| crystal | symmetry | system | theory | result | experimental value |
|---|---|---|---|---|---|
| Fe2Al2SiTe2 | No. 166 | - | r2SCAN | net magnetic moment μ 0.00 μB/atom | - |
| Sc2Ti5Ge2N10 | No. 164 | - | r2SCAN+rVV10 | B_0 164 GPa | - |
| rhombohedral molybdenum(IV) sulfide | - | - | r2SCAN+rVV10 | net magnetic moment μ 0.00 μB/atom | - |
| LuSc3Ir4 | Im-3m | - | r2SCAN | ΔE_f -1.07 eV atom⁻¹ | - |
| 3R-Nb2CS2 | - | - | r2SCAN | ΔE_f -1.03 eV atom⁻¹ | - |
| ThAu2Sn | No. 225 | - | Meep, on r2SCAN | dense L/S contrast of the mask 95.0 %; mask-induced best-focus difference between two pitches 7.6 nm | - |
| ordered Cd0.5Zn0.5GeAs2 | No. 82 | - | r2SCAN | calculated density 5.41 g/cm³; E_hull (compound itself excluded from the hull) 10 meV per atom; cohesive energy of the solid 2.90 eV atom⁻¹ | - |
| LiBi3S5 | No. 2 | - | r2SCAN+rVV10 | calculated bandgap 1.57 eV | - |
| ZnNi2SeO6 | No. 148 | - | r2SCAN+U | shear modulus 60.4 GPa; modulus of elasticity 158 GPa | - |
| CrTc2C2 | No. 194 | (0001) facet, non-spin-polarized | PBEsol | γ_surf 3.45 J m⁻² | - |
| Y2AlTeSeBr3Cl2 | No. 5 | gap: G0W0, wavelength: 193, period: 100, width: 30, height: 150 | r2SCAN with the gap of G₀W₀@r2SCAN, with independent particles | index of refraction of the film at 193 nm 2.53; extinction coefficient κ of the film at a wavelength of 193 nm 0.56 | - |
| AlN | P6122 | - | G₀W₀@r2SCAN | smallest direct quasiparticle gap from G0W0 on top of r2SCAN 2.54 eV; minimum direct gap minus fundamental gap from G0W0 on top of r2SCAN 0.00 eV | AlN (F-43m): smallest direct gap 5.93 eV (film, spectroscopic ellipsometry) |
| Li2Cu4TiWTe8 | No. 119 | - | HSE06 | atomic volume 29.5 Å3/atom | - |
| InMoO4 | No. 65 | - | Boltzmann equation in r2SCAN+U | relative contribution of phonon coherences to the lattice thermal conductivity at room temperature (BTE, r2SCAN+U) 2.35 %; average frequency-normalised phonon broadening at room temperature at the r2SCAN+U level 2.3 % | - |
| Ti3NbC2N2 | No. 166 | spin-orbit: if heavy | r2SCAN with the coupling to phonons | Sommerfeld coefficient γ (r2SCAN, SOC-corrected where applicable) 11.53 mJ/(mol K²) | - |
| LiRu7Rh4 | No. 187 | - | PBEsol | shear modulus 122 GPa; modulus of elasticity 314 GPa | - |
| CaAg2Te2 | No. 164 | - | r2SCAN+rVV10 | shear modulus 16 GPa; modulus of elasticity 44 GPa | - |
| Zr2N | No. 141 | - | PBEsol | B_0 171 GPa | - |
| ordered Mg0.75Hg0.25Te | No. 121 | - | r2SCAN+rVV10 | calculated bandgap 1.89 eV | - |
| Mg2InSbTe2 | No. 186 | (21-30) facet | r2SCAN+rVV10 | γ_surf 0.54 J m⁻² | - |
| Ni6PtO8 | No. 225 | - | r2SCAN+U+rVV10 | atomic volume 9.8 Å3/atom | - |
| LiBaBi | Pnma | temperature: 300 | Boltzmann equation in PET-MAD, on a structure that the potential relaxed and DFT didn't | proportion of lattice thermal conductivity due to interband phonon tunnelling at room temperature (Boltzmann transport, machine-learned interatomic potential) 3.00 %; fraction of the scattering of heat-carrying phonons arising from four-phonon (4ph) processes at room temperature in a Boltzmann transport calculation with a machine learning interatomic potential (MLIP) 21.2 %; phonon MFP at 50% of cumulative κ_L at room temperature from the Boltzmann transport equation with an MLIP 22.6 nm; κ_lat (a axis, 300 K, MLIP-BTE) 2.23 W m-1 K-1; κ_L along b at room temperature (BTE, MLIP) 2.51 W m-1 K-1; lattice thermal conductivity along the c axis at room temperature (BTE, MLIP) 1.56 W m-1 K-1 | - |
| LaAlN2 | P21/c | - | HSE06, of the electrons alone, at long wavelengths | optical birefringence 0.029; n 2.406 | - |
| Ag3B5O9 | No. 5 | - | HSE06 | net magnetic moment μ 0.00 μB/atom | - |